Calculated properties

Crystal; Symmetry; System; Method; Volume [Å³/atom]; measured
AlHgPSe; R3m; -; BEEF-vdW; 25; -
In4NP2As; Cm; -; GFN1-xTB (tight binding); 24; -
HgTe; F-43m; +2.4% biaxial strain in the (001) plane; rVV10; 38; unstrained HgTe (F-43m): volume 33.85 Å³/atom (diffraction)
ordered Cd0.25Hg0.75S0.75Te0.25; Pmn21; -; DFT-HSE06; 28; -
Bi2O2S (bismuth oxysulfide); P-3m1; under biaxial strain of -2% in the (0001) plane; SOGGA11; 18; -
InAu3Sc4; R-3m; under biaxial strain of +1% in the (10-10) plane; r²SCAN+SOC; 20; -
PbSi3CGe3; Pmm2; -; HISS+SOC; 20; -
HfGeSe4; I41/a; +2.4% uniaxial strain along [100]; DFT-HSE06; 23; -
Mg6Hf2ZrIn3; C2/m; at 8 GPa; DFT-HSE06; 19; -
MgSeO4; Pmn21; -; DFT-PBEsol; 12; -
PtCuWV; Pmmm; -; DFT-PBEsol; 14; -
SnRhMnTi; F-43m; -; HSE12; 15; -
Co2LuGe2; I4/mmm; uniaxial [001] strain of -3%; HISS; 15; -
ordered Sc0.6In0.2Ga0.2N; Imm2; -; DFT-HSE06; 11; -
FeVNb; Imma; under biaxial strain of -2.4% in the (010) plane; DFT-HSE06; 13; -
AlLuK2O4; P2/m; -; MACE-MPA-0+D3(BJ) (machine-learned potential); 13; -